Simulation summary

Task: estimate the LAK result for a (11-20)-oriented surface of BiSb (space group R3m, #160) (11.2 Å thick film).
Answer: calculated electronic band gap 0.29 eV

Q: What does Stillinger-Weber (force field) give for ordered Hg0.5Zn0.5S0.5Se0.5 (space group P3m1, #156)?
A: The second-order elastic constant C44 is 25.63 GPa, the Voigt-Reuss-Hill Poisson ratio ν_VRH is 0.323, the speed of sound (longitudinal, polycrystalline) is 4.077 km s⁻¹, the polycrystalline transverse sound velocity is 2.083 km s⁻¹ and the Debye temperature from elastic constants is 240.9 K.

Task: estimate the GGA-PBEsol result for InGaAlPAs2 (space group Pm, #6).
Answer: mass density 4.599 g/cc, average distance from each atom to its closest neighbor 2.432 Å, length of lattice vector a 7.034 Å, b-axis lattice constant 4.054 Å, cell length c 9.935 Å and lattice angle β of the conventional cell 90.21 degrees

When AlP (F-43m) is measured, the static permittivity is 9.8 (compilation).
Task: estimate the DFT-LDA result for zinc-blende AlP (space group F-43m, #216).
Answer: static dielectric constant κ 10.5